DFT results

Al4CoRhFe2 in P4/mmm, no. 123; GGA-PBE; computed energy gap: 0.00 eV
Co2RhTa in P4/mmm, no. 123, (100)-plane biaxial strain: -0.75%; GGA-PBE; average volume per atom: 12.9 A^3/atom
Cu12Sn3Sb in Pmm2, +1.5% biaxial strain in the (001) plane; GGA-PBE; D(E) averaged from about 0.4 eV below to about 0.4 eV above EF: 0.254 states/eV per atom; half-trace of the in-plane stress tensor (compression negative): 1.476 GPa
Cd2ZnS3 in I-4m2, +3% biaxial strain in the (001) plane; optB88-vdW; computed Eg^dir: 1.083 eV
GeO2 in C2/c, no. 15; DFT-LDA; average volume per atom: 14.3 A^3/atom [lab value: GeO2 (P42/mnm): volume = 9.21 Å³/atom (diffraction)]
TiNa2O3 in Immm, no. 71; GGA-PBEsol; average volume per atom: 10.6 A^3/atom
defect chalcopyrite In2CdTe4 in I-4, no. 82, +1.6% axial strain along [001] at fixed cross-section; GGA-PBE; harmonic average of the effective mass of holes over crystal directions: 0.200 m₀
CrN in P63/mmc, no. 194; PET-OMat-S (machine-learned potential); average volume per atom: 8.1 A^3/atom [lab value: CrN (Fm-3m): volume = 8.92 Å³/atom (diffraction)]
Al2GaAs3 in I-4m2, no. 119; GGA-PBE; K0: 64 GPa
wurtzite InSb; PET-MAD-S 1.6 (machine-learned potential); ΔE relative to the ZB phase: 10.95 meV atom⁻¹
ordered PbBr0.5I1.5 in P3m1, no. 156; PBE+D3(BJ); elastic stiffness coefficient c13: 9.44 GPa; elastic stiffness coefficient c33: 18.22 GPa; elastic stiffness coefficient c44: 6.25 GPa; Poisson's ratio (Hill): 0.299
AuIn in P4/mmm, +1% uniaxial strain along [001]; MACE-MPA-0 (machine-learned potential); energy difference ΔE with respect to the unstrained lattice: 0.067 meV atom⁻¹; uniaxial tensile stress (negative in compression): 0.091 GPa
AlTiI6 in R3, no. 146, same cell size and shape as TiCrI6; rVV10; polycrystalline shear modulus in the Voigt-Reuss-Hill approximation: 10.53 GPa; Young's modulus (Voigt–Reuss–Hill average): 27.00 GPa; elastic stiffness coefficient c11: 43.81 GPa; elastic stiffness coefficient c12: 18.80 GPa; elastic stiffness coefficient c13: 8.10 GPa; elastic stiffness coefficient c33: 32.87 GPa
ordered Ge0.375Si0.625 in Cm, no. 8, uniaxially strained by -0.75% along [100]; GFN1-xTB (tight binding); min. optical phonon freq. at Γ (imag. as negative): 67.87 cm⁻¹
ReMo2WS8 in P3m1, no. 156; SevenNet-l3i5 (machine-learned potential) (remark: doubtful: it includes the strain energy of another functional's geometry); heat of formation: -0.71 eV atom⁻¹
Sn3TiS8 in R-3m, no. 166, +3% axial strain along [11-20] at fixed cross-section; DFT-LDA; energy difference ΔE with respect to the unstrained lattice: 4.723 meV atom⁻¹; uniaxial tensile stress (negative in compression): 2.264 GPa